ordered Zr0.5Ti0.5O2 (Pc) by PET-OMat-S (machine-learned potential) (remark: without LO-TO splitting) → top optical phonon 748 cm⁻¹ [lab value: Zr0.5Ti0.5O2 (zirconium titanate, Zr/Ti disordered, Pbcn): highest zone-centre phonon = 790 cm⁻¹ (powder, Raman spectroscopy)]
Ti2RuSi2 (Immm), (001) plane strained biaxially by -0.8% by DFT-HSE06 (remark: without LO-TO splitting) → top optical phonon 539 cm⁻¹
layered LiRhO2 (R-3m) by LAK → computed band gap 1.96 eV
Ca2Ag3La (P4/mmm) by HSEsol+SOC → computed band gap 0.00 eV
SnGe3Se3Te (Pm), -2.4% biaxial strain in the (001) plane, other dimensions held by r2SCAN+rVV10 → computed smallest direct gap 0.565 eV
ordered Si0.5Ge0.5 (P-6m2), (0001) plane strained biaxially by +0.5% by DFT-PBEsol → computed smallest direct gap 0.388 eV
aluminum orthoarsenate (F-43m) by DFT-PBEsol → static permittivity 4.2
wurtzite beryllium monosulfide, at a pressure of 4 GPa by DFT-r2SCAN → volume 13.9 Å³ per atom
ordered Zr0.25Ti0.75S1.75Se0.25 (P3m1) by vdW-DF3-opt1 → energy of formation -1.50 eV per atom
RhCu2Al4 (I4/mmm) by PBEsol+DMFT → largest lasting moment of a d shell in the paramagnet 0.000 μB, largest instantaneous moment of a d shell 1.060 μB, mass enhancement of the quasiparticles 1.017
rock-salt niobium(III) nitride by DFT-PBEsol → volume 10.5 Å³ per atom [lab value: volume = 10.52 Å³/atom (diffraction)]
InMgBi (F-43m), at a pressure of 3 GPa by PET-OMAD-S (machine-learned potential) → volume 28.2 Å³ per atom
Li3CuAg2At6 (P31m) by DFT-r2SCAN → energy of formation -0.85 eV per atom
BaVN3 (Cmcm), at a pressure of 8 GPa by DFT-r2SCAN (remark: without LO-TO splitting) → top optical phonon 1210 cm⁻¹
ordered In0.25Ga0.25Al0.5N (Pmm2) by DFT-PBEsol → volume 11.8 Å³ per atom
Sc4AsSb2Bi (P2/m), biaxially strained by -3.6% in the (001) plane, cell otherwise fixed by DFT-r2SCAN (remark: without LO-TO splitting) → top optical phonon 287 cm⁻¹